Simulation summary

At the r2SCAN, Reuss's bound at 300 K level, ThFe4P12 (Im-3) shows a B_R (300 K, r2SCAN) of 165.4 GPa.
At the r2SCAN+D4, Reuss's bound at 300 K level, Y6Bi2Se5S7 (Pm) shows a B_R (300 K, r2SCAN) of 36.5 GPa.
At the r2SCAN, Reuss's bound at 300 K level, Mg5B6O14 (#2) shows a B_R (300 K, r2SCAN) of 95.7 GPa.
As measured, MoB (I41/amd) has a bulk modulus of 311 GPa (powder, angle-dispersive X-ray diffraction in a diamond anvil cell). According to r2SCAN, Reuss's bound at 300 K, MoB (I41/amd) has a B_R (300 K, r2SCAN) of 314 GPa.